Crystal	Symmetry	System	Method	ΔHf [eV atom⁻¹]	observed
CsAu2I3	Cmcm, No. 63	-	r2SCAN+rVV10	-0.54	-
Ba2CuGaS4	Fddd, No. 70	-	GGA-PBE	-1.31	-
Ca2Fe2O5	Pmc21, No. 26	-	r2SCAN+U+rVV10	-2.44	Ca2Fe2O5 (Pnma): formation enthalpy = -2140 kJ/mol (298 K, thermochemical tables)
Cs2AuBi	Cmcm, No. 63	-	r²SCAN	-0.55	-
K2TaSbO6	C2/m, No. 12	-	r²SCAN	-2.32	-
Bi2O2(TeO3)	Cmc21, No. 36	-	r2SCAN+D3	-1.27	-
YWO4Cl	C2/m, No. 12	-	r²SCAN	-2.84	-
scheelite-type KRuO4	-	-	GGA-PBE	-1.17	-
HfGa2	I41/amd, No. 141	-	r²SCAN	-0.50	-
Cs2MnGeCl6	Fm-3m	-	r²SCAN	-1.72	-
ScAlCO	R-3m, No. 166	-	r²SCAN	-1.76	-
Ba2Pd2Sn	Fdd2, No. 43	-	r²SCAN	-0.76	-
Ag2Bi6Te5S5	Pm, No. 6	-	GGA-PBE	-0.25	-
Cs2MgSn	Cmcm, No. 63	no spin	r²SCAN	-0.25	-
LaMn4Sb12	Im-3, No. 204	-	r²SCAN	-0.21	-
KSrSb	P-62m, No. 189	-	r²SCAN	-0.92	-